DFT (LDA) gives vanadium ditelluride (VTe2) in P6_3mc, hexagonal (at 1 gigapascals) a near-Fermi-level density of states (DOS, window half-width ≈ 0.2 eV) of 0.933 states/eV per atom.

DFT-PBEsol predicts that Mn3Sn in P63/mmc (at 4 GPa) has a near-Fermi-level density of states (DOS, window half-width ≈ 0.2 eV) of 1.112 states/eV per atom, an electron spin polarization in an energy window around EF of 29.96 %, a largest local magnetic moment (spin contribution) of 1.619 Bohr magnetons, a magneto-crystalline anisotropy energy per atom (positive values indicate an easy axis) of -0.094 meV per atom, a MAE per unit volume (positive for easy-axis anisotropy) of -1.160 MJ/m³ and an orbital part of the moment on the most strongly magnetic element of 0.019 Bohr magnetons. As measured, Mn3Sn (P63/mmc) at ambient pressure has an ordered moment of 3 μB (for Mn, by neutron diffraction).

DFT-HSE06 predicts that ZrVCu2Ga4 in P4mm (+3% uniaxial strain along [100]) has a near-Fermi-level density of states (DOS, window half-width ≈ 0.2 eV) of 0.392 states/eV per atom, a strain energy of 6.201 meV per atom and a uniaxial stress (+ tensile, − compressive) of 4.340 GPa.

SCAN predicts that indium antimonide (InSb) in P6_3/mmc, hexagonal (keeping the InAs lattice) has a near-Fermi-level density of states (DOS, window half-width ≈ 0.2 eV) of 0.343 states/eV per atom and a Fermi-surface average of vF of 10.17 10⁵ m/s.

DFT-PBEsol gives indium (In) in I4/mmm, tetragonal a near-Fermi-level density of states (DOS, window half-width ≈ 0.2 eV) of 0.404 states/eV per atom and a Fermi-surface average of vF of 15.96 10⁵ m/s.

BEEF-vdW gives V2Ir5Mn in Amm2, orthorhombic (keeping the Ta2Ir5Mn lattice) a near-Fermi-level density of states (DOS, window half-width ≈ 0.2 eV) of 0.777 states/eV per atom, an electron spin polarization in an energy window around EF of -21.80 % and a largest local magnetic moment (spin contribution) of 2.944 Bohr magnetons.

DFT-r2SCAN gives HfTi2Cr2N5 in R3m, rhombohedral a near-Fermi-level density of states (DOS, window half-width ≈ 0.2 eV) of 0.287 states/eV per atom, an electron spin polarization in an energy window around EF of -25.79 % and a largest local magnetic moment (spin contribution) of 2.411 Bohr magnetons.

SOGGA11 predicts that Ba4AgAu2Bi in R-3m (on the lattice of Ca4AgAu2Bi) has a near-Fermi-level density of states (DOS, window half-width ≈ 0.2 eV) of 0.476 states/eV per atom.

r2SCAN-L predicts that MnNi5Cu2 in I4/mmm, tetragonal (at 12 gigapascals) has a near-Fermi-level density of states (DOS, window half-width ≈ 0.2 eV) of 0.785 states/eV per atom, an electron spin polarization in an energy window around EF of -11.39 % and a largest local magnetic moment (spin contribution) of 3.182 Bohr magnetons.

DFT-PBEsol predicts that vanadium digermanide (VGe2) in P6_222, hexagonal ((0001) in-plane biaxial strain of +2%, no out-of-plane cell relaxation) (remark: doubtful: the average over energy may be far from the value at the Fermi level itself, and can even change the other way) has a near-Fermi-level density of states (DOS, window half-width ≈ 0.2 eV) of 0.621 states/eV per atom.

DFT-PBEsol gives Mo2Si in P-31m, trigonal (+1.5% (0001) biaxial strain) a near-Fermi-level density of states (DOS, window half-width ≈ 0.2 eV) of 0.448 states/eV per atom, a strain energy of 3.035 meV per atom and an avg. in-plane stress (+ = tension) of 2.071 GPa.

TASK predicts that LaY4Ga5 in P4/mmm has a near-Fermi-level density of states (DOS, window half-width ≈ 0.2 eV) of 0.386 states/eV per atom.

DFT-PBEsol predicts that Hf4SnBN4 in I4/m, tetragonal has a near-Fermi-level density of states (DOS, window half-width ≈ 0.2 eV) of 0.269 states/eV per atom.

TASK predicts that Mg4Sn3 in Immm, orthorhombic ([100]–[010] shear strain: +1.8%) has a near-Fermi-level density of states (DOS, window half-width ≈ 0.2 eV) of 0.320 states/eV per atom.

DFT (LDA) gives Pt5RuZn4 in P4/mmm, tetragonal a near-Fermi-level density of states (DOS, window half-width ≈ 0.2 eV) of 0.559 states/eV per atom.

DFT-HSE06 predicts that Sr2IrRhZn4 in Amm2 has a near-Fermi-level density of states (DOS, window half-width ≈ 0.2 eV) of 0.430 states/eV per atom.

AM05 gives Ba3Ga2Ge2 in Immm, orthorhombic a near-Fermi-level density of states (DOS, window half-width ≈ 0.2 eV) of 0.416 states/eV per atom.

vdW-DF2 predicts that Sc5P4Sb in R-3m, rhombohedral has a near-Fermi-level density of states (DOS, window half-width ≈ 0.2 eV) of 0.197 states/eV per atom.

r2SCAN+SOC predicts that Ti6IrBi in Pm-3, cubic (at 6 gigapascals) (remark: doubtful: the average over energy may be far from the value at the Fermi level itself, and can even change the other way) has a near-Fermi-level density of states (DOS, window half-width ≈ 0.2 eV) of 0.971 states/eV per atom.

DFT-r2SCAN gives Ni2CuZn in Fm-3m a near-Fermi-level density of states (DOS, window half-width ≈ 0.2 eV) of 0.257 states/eV per atom and a Fermi-surface average of vF of 6.371 10⁵ m/s.

PBEsol+SOC gives Ir5Al in P4/mmm, tetragonal a near-Fermi-level density of states (DOS, window half-width ≈ 0.2 eV) of 1.113 states/eV per atom.

MS2 predicts that ScTa2In3 in Cmmm, orthorhombic has a near-Fermi-level density of states (DOS, window half-width ≈ 0.2 eV) of 0.593 states/eV per atom.

WC predicts that ScCuPb in P6_3mc, hexagonal has a near-Fermi-level density of states (DOS, window half-width ≈ 0.2 eV) of 0.208 states/eV per atom.

DFT (LDA) gives TiAuAl in P6_3/mmc, hexagonal (+1.5% (10-10) biaxial strain) a near-Fermi-level density of states (DOS, window half-width ≈ 0.2 eV) of 0.984 states/eV per atom.